When Sc₂SnC [#166] is calculated with DFT (PBEsol), the formation energy is -0.7 eV per atom.
When BaAg2Te2 [P-3m1] is calculated with MS2, the volume is 30 Å³ per atom.
When SrCaSn2O6 [Imm2] is calculated with r2SCAN+D3(BJ), the calculated smallest direct gap is 2.990 eV.
We ran DFT (PBEsol) on Ti₅Mo [#65] and found that its volume is 16 Å³ per atom.
When CsTlGeCl₅Br [#44] is calculated with HSE06 hybrid DFT, the calculated smallest direct gap is 2.934 eV.
We ran SevenNet-l3i5 (machine-learned potential) on VRh [Cmmm] (+1.6% uniaxial strain along [001], other dimensions held) and found that its energy relative to the unstrained cell is 3.093 meV/atom and its uniaxial stress, positive in tension is 4.370 GPa.
We ran r2SCAN meta-GGA on VPbO2 [R-3m] (-1% uniaxial strain along [11-20]) (remark: doubtful: the cells may be in different spin or electronic states, so their differences needn't come from the stated change) and found that its lowest optical phonon at the zone centre (negative if imaginary) is 32.76 cm⁻¹.
We ran SevenNet-0 (machine-learned potential) on Zn₂Sb₂O₇ [#15] and found that its volume is 15 Å³ per atom.
When TaNbMo₄ [#164] is calculated with PET-OMat-S (machine-learned potential), the formation energy is -0.1 eV per atom.
We ran DFT (PBEsol) on RhNiAg₄ [#47] and found that its lowest optical phonon at the zone centre (negative if imaginary) is 59.70 cm⁻¹.
We ran DFT (PBEsol) on RbTcF₆ [#225] and found that its volume is 25 Å³ per atom.
We ran r2SCAN meta-GGA on MgZn₂Se₃ [#36] (same cell size and shape as MgZn₂S₃) and found that its lowest optical phonon at the zone centre (negative if imaginary) is 32.33 cm⁻¹, its mean electronic relative permittivity is 5.532 and its long-wavelength refractive index (mean over directions) is 2.352.
We ran DFT (PBEsol) on Rb₃AgI₂ [#71] and found that its transverse speed of sound in a polycrystal is 1.141 km/s and its elastic Debye temperature is 104.5 K.
We ran WC on BaAgBi [#194] (remark: without LO-TO splitting) and found that its highest zone-center phonon frequency is 138 cm⁻¹.
When YNi₄In [#216] is calculated with SevenNet-0 (machine-learned potential), the volume is 15 Å³ per atom.
We ran PBEsol+DMFT on Mo₆SiAs [#200] and found that its largest lasting moment of a d shell in the paramagnet is 0.048 μB, its largest instantaneous moment of a d shell is 1.745 μB and its mass enhancement of the quasiparticles is 1.098.
When orthorhombic copper germanium selenide (biaxially strained by +1% in the (001) plane) is calculated with r2SCAN meta-GGA, the density of states within about 0.2 eV of the Fermi level is 0.137 states/eV per atom, the energy relative to the unstrained cell is 1.039 meV/atom and the mean in-plane stress, positive in tension is 0.760 GPa.
We ran r2SCAN meta-GGA on GeSi3 [Cmme] and found that its lattice constant a is 3.880 Å, its lattice constant b is 9.457 Å, its lattice constant c is 9.559 Å, its density is 2.971 g/cm³, its mean distance to the nearest neighbour is 2.367 Å and its mean distance from Si to its 4 nearest neighbours is 2.373 Å.
When C₄F₁₂P₂ [#2] is calculated with DFT-LDA (remark: doubtful), the mean electron effective mass is 3.84 electron masses.
When Cs₂NaInBr₂Cl₄ [#139] is calculated with r2SCAN+D3(BJ) (remark: doubtful), the hole mass (harmonic mean over directions) is 1.401 m_e.
We ran HSE12 on Ca₃Y [#221] (remark: without LO-TO splitting) and found that its highest zone-center phonon frequency is 178 cm⁻¹.
When NaGdSe₂ [#166] (biaxially strained by -0.8% in the (0001) plane) is calculated with mTASK, the net magnetic moment is 1.8 μB per atom.
When Nb₂BC [#38] is calculated with DFT (PBEsol), the volume is 11 Å³ per atom.
We ran DFT (PBEsol) on AuIn₂ [#123] (same cell size and shape as PdIn₂) and found that its resistivity from phonons at 300 K (in the basal plane) is 10.11 μΩ cm, its resistivity from phonons at 300 K (along c) is 12.60 μΩ cm, its electron-phonon coupling constant λ is 0.392 and its electrons' mean free path at 300 K is 12.82 nm. In the lab, unstrained AuIn2 (Fm-3m) shows a resistivity of 6.3 μΩ cm (273 K) and a resistivity of 8 μΩ cm (295 K, quoted from Jan et al.).
We ran HISS+SOC on Mg₂CdHgSe₄ [#82] and found that its lowest optical phonon at the zone centre (negative if imaginary) is 45.05 cm⁻¹.
When KMgN₃O₆ [#146] is calculated with DFT-LDA (remark: doubtful: it includes the strain energy of another functional's geometry), the formation energy is -1.2 eV per atom.
We ran LAK on CsYSe2 [R-3m] (on the lattice of CsLaSe2) and found that its calculated smallest direct gap is 2.947 eV.
When Ba₂CuO₃ [#71] (+1% axial strain along [001] at fixed cross-section) is calculated with r2SCAN+rVV10, the density of states within about 0.2 eV of the Fermi level is 0.115 states/eV per atom, the energy relative to the unstrained cell is 0.884 meV/atom and the uniaxial stress, positive in tension is 1.661 GPa.
When Zr₂VW [#166] is calculated with HSEsol, the calculated band gap is 0.0 eV.
We ran vdW-DF on Cu₂SiS₃ [#36] and found that its volume is 19 Å³ per atom.
We ran MGGAC on KMg₄P₃ [#123] (remark: doubtful) and found that its hole mass (harmonic mean over directions) is 0.837 m_e.
When Rh₂Co₄AlGa₅ [#139] is calculated with SevenNet-l3i5 (machine-learned potential), the shear modulus (Hill average) is 44.40 GPa, the Young's modulus (Hill average) is 123.6 GPa, the elastic constant C11 is 259.0 GPa, the elastic constant C12 is 124.8 GPa, the elastic constant C13 is 179.8 GPa and the elastic constant C33 is 237.9 GPa.